Simulation summary

Zn3Al (space group I4/mmm), neutral Zn vacancy (site 1 of 2), 32-atom cell, Zn-rich
functional: DFT-PBEsol
defect formation energy: 0.48 eV

Rh2PdZn3(110) surface (space group P4/mmm), film thickness 8.4 Å
functional: hybrid DFT (HSE06)
computed energy gap: 0.00 eV

rhombohedral diarsenic tritelluride, Si_{As} center, sublattice concentration 1/14
functional: rVV10
substitution energy: 0.46 eV

V4MoPt5(101) surface (space group P4/mmm), film thickness 10.6 Å
functional: AM05
remark: doubtful: it includes the strain energy of another functional's geometry
γ_surf: 3.14 J/m²

TaSi2 (space group P3112), Ir substituting for Si, 1 in 18
functional: OFR2
density of electronic states g(E) within roughly 0.4 eV on either side of the Fermi level: 0.357 states/eV per atom

Na6WP4 (space group P63mc), S_{P} center (7-fold site), sublattice concentration 1/16
functional: DFT (r2SCAN)
a: 9.120 Å
unit-cell edge length c: 7.122 Å
average distance from the dopant atom to the nearest neighboring atom: 2.374 Å
atomic volume change ΔΩ/Ω0: -0.185 %

Mg4PdAl (space group I422)
functional: DFT (r2SCAN)
computed energy gap: 0.00 eV

In4N3As(11-20) surface (space group P3m1), film thickness 7.3 Å
functional: DFT (r2SCAN)
VBM depth below vacuum: 4.98 eV

SrRuIrSi2 (space group I-4m2), Mo_{Ru} center, sublattice concentration 1/5
functional: DFT-PBEsol
substitution energy: 1.48 eV

La3Co2Ge4 (space group C2/m), (010) surface, 6.2 Å film
functional: HISS
density of electronic states g(E) within roughly 0.2 eV on either side of the Fermi level: 0.456 states/eV per atom

ordered Sr4Te2.5Se0.5 (space group C2/m)
functional: DFT-PBEsol
heat of formation: -1.48 eV per atom

wolframite-type scandium orthoniobate, Cd_{Nb} center, sublattice concentration 1/4
functional: hybrid DFT (HSE06)
computed largest spacing between adjacent energy levels near the Fermi level: 2.824 eV
computed ε(lowest unoccupied) − ε(highest occupied): 0.716 eV
M_tot per cell: 3 μ_B
largest atomic spin magnetic moment: 0.719 μ_B
expt.: undoped ScNbO4 (monoclinic wolframite-type, P2/c): band gap 4.8 eV (powder, UV-vis diffuse reflectance)

SrCuInSe3(010) surface (space group P21/m), film thickness 8.1 Å
functional: r²SCAN+D3(BJ)-ATM
electron affinity: 3.53 eV

YLu3Ni16Cd4 (space group P-43m)
functional: MACE-MPA-0 (machine-learned potential)
heat of formation: -0.37 eV per atom

Ta5Mo(100) surface (space group C2/m), film thickness 4.9 Å
functional: DFT-PBEsol
E_vac − EF: 3.81 eV

scandium oxyiodide (ScOI), 2D sheet
functional: TASK
VBM depth below vacuum: 6.12 eV